DFT results

Within rVV10, ScGeSbSe4 (space group R3m) (remark: without LO-TO splitting) is found to have a highest Γ-point phonon frequency of 256 1/cm.

Sc2N (space group R-3m, No. 166) was studied in DFT (PBEsol) (remark: without LO-TO splitting), where its highest Γ-point phonon frequency equals 479 1/cm.

Within DFT (r2SCAN), Al5C3N (space group P63mc) (+0.5% uniaxial strain along [11-20]) (remark: without LO-TO splitting) is found to have a highest Γ-point phonon frequency of 894 1/cm. Experiment gives unstrained Al5C3N (P63mc) a highest zone-centre phonon of 855 cm⁻¹ (powder, Raman backscattering).

Within PET-OMat-S (machine-learned potential), MnFeIr2 (space group I-4m2, No. 119) (remark: without LO-TO splitting) is found to have a highest Γ-point phonon frequency of 239 1/cm.

Within DFT (r2SCAN), Ba2SrS3 (space group P-3m1, No. 164) (remark: without LO-TO splitting) is found to have a highest Γ-point phonon frequency of 249 1/cm.

Within SevenNet-0 (machine-learned potential), rock-salt PbTe (space group Fm-3m) (+3.6% uniaxial strain along [111], other dimensions held) (remark: without LO-TO splitting) is found to have a highest Γ-point phonon frequency of 40 1/cm. Experimentally, unstrained PbTe (rocksalt, Fm-3m) has a highest zone-centre phonon of 25.81 cm⁻¹ (single crystal, 100 K, inelastic neutron scattering).

BaGaAlTe4 (space group P4/nbm, No. 125) was studied in PET-OMat-S+D3(BJ) (machine-learned potential) (remark: without LO-TO splitting), where its highest Γ-point phonon frequency equals 326 1/cm.

Cr2Ga (space group I4/mmm, No. 139) was studied in DFT (PBEsol) (remark: without LO-TO splitting), where its highest Γ-point phonon frequency equals 367 1/cm.

2H-Ge was studied in Tersoff (force field) (remark: without LO-TO splitting), where its highest Γ-point phonon frequency equals 330 1/cm. Measurements on Ge (P63/mmc) find a highest zone-centre phonon of 299 cm⁻¹ (4-layer polytype, powder, Raman).

Within r2SCAN+D3(BJ), TiPb2S3Se3 (space group P3m1, No. 156) (remark: without LO-TO splitting) is found to have a highest Γ-point phonon frequency of 293 1/cm.

Within DFT-LDA, Pt3Si (space group Pm-3m) (remark: without LO-TO splitting) is found to have a highest Γ-point phonon frequency of 203 1/cm.

BaAuSiGe2 (space group I4mm, No. 107) was studied in MACE-MPA-0 (machine-learned potential) (remark: without LO-TO splitting), where its highest Γ-point phonon frequency equals 258 1/cm.